Computed values

PET-OMat-S (machine-learned potential) gives NbW3RuC5 (P3m1) (remark: without LO-TO splitting) a highest phonon wavenumber at q = 0 (without LO–TO splitting) of 735 cm⁻¹.
DFT-LDA predicts that Al2SiGeP2 (Cm, No. 8) has an energy of mixing ΔE_mix (reference states: AlSiP and AlGeP, both in space group R3m) of 17.04 meV atom⁻¹.
MS1 predicts that Ti3TaSi2Ge2 (Pmmm, No. 47) (remark: doubtful: it includes the strain energy of another functional's geometry) has an enthalpy of formation of -0.39 eV per atom.
DFT (PBEsol) gives GaAlN2 (Pmmn) (-1% biaxial strain in the (100) plane) an average volume per atom of 8.7 Å3/atom.
DFT (PBEsol) gives YK2SbTe4 (P2/m, No. 10) a lowest optical-branch frequency at the BZ center (negative for an imaginary mode) of 40.37 cm⁻¹, a mean clamped-ion dielectric constant of 9.405 and a static refractive index n(0) averaged over directions of 3.067.
evGW@r2SCAN predicts that In2PdClBr3 (Amm2) has a theoretical electronic band gap of 2.38 eV.
PET-OMat-S (machine-learned potential) predicts that zincblende zinc sulphide (-1% [001] uniaxial strain) has an average volume per atom of 20.2 Å3/atom. Experiment gives unstrained ZnS (F-43m) a volume of 20.51 Å³/atom (diffraction).
r2SCAN meta-GGA gives MgGa2Te3Se (P1) (remark: doubtful) an electron band mass of 0.43 m₀.